Simulation summary

r2SCAN meta-GGA predicts that Al₅CuIrNi₃ [P4mm, tetragonal] has a lattice parameter a of 2.913 Å, a unit cell dimension c of 14.53 Å, a crystallographic density Dx of 7.633 g cm⁻³, an average nearest-neighbor distance ⟨dNN⟩ of 2.505 Å and a minimum atomic pair distance r_min of 2.471 Å.
r2SCAN meta-GGA gives AgAu₃Sn₃ [R3̄, rhombohedral] a lattice parameter a of 8.108 Å, a unit cell dimension c of 17.41 Å, a crystallographic density Dx of 10.60 g cm⁻³, an average nearest-neighbor distance ⟨dNN⟩ of 2.759 Å and a mean separation ⟨d⟩ between silver and its 12 closest neighbors of 3.097 Å.
DFT (PBEsol) gives B-V2O5 [C2/c] a lattice parameter a of 11.85 Å, a b of 4.639 Å, a unit cell dimension c of 5.305 Å and a β (conventional cell) of 103.7 deg. In experiments on V2O5 (C2/c), a = 11.972, b = 4.702, c = 5.325 Å (powder, X-ray diffraction, on the paper's own axes).
DFT (PBEsol) gives a (110) surface slab of GeS₄Sc₅ (about 12 Å thick ({210} on the underlying cubic axes)) a lattice parameter a of 5.202 Å, a b of 11.66 Å, an average nearest-neighbor distance ⟨dNN⟩ of 2.503 Å and a z_max − z_min of the atomic positions of 10.71 Å.
r2SCAN meta-GGA gives a Fe-for-Co substitution (FeCo) in Al₃CoRu₂ [I4/mmm, tetragonal] (12.5% Fe) (remark: doubtful) a lattice parameter a of 4.158 Å, a unit cell dimension c of 17.71 Å, a mean dopant-site bond length (CN = 8) of 2.646 Å and a volume change per atom of 0.800 %.
r2SCAN meta-GGA gives a Sb-for-Sn substitution (SbSn) in Ge₂Si₅Sn [Amm2, orthorhombic] (25% Sb) a lattice parameter a of 3.964 Å, a b of 8.041 Å, a unit cell dimension c of 11.21 Å, a mean dopant-site bond length (CN = 4) of 2.584 Å and a volume change per atom of -0.220 %.
r2SCAN meta-GGA predicts that As₃Rh₆SiSr [P6̄m2, hexagonal] has a lattice parameter a of 7.190 Å and a unit cell dimension c of 3.805 Å.
HSE06 hybrid DFT predicts that a Ru-for-Ge substitution (RuGe) in orthorhombic GeMgN₂ [Pna2₁, orthorhombic] (1 in 8) has a lattice parameter a of 5.531 Å, a b of 6.614 Å, a unit cell dimension c of 5.174 Å, a mean dopant-site bond length (CN = 4) of 1.937 Å and a volume change per atom of 1.149 %.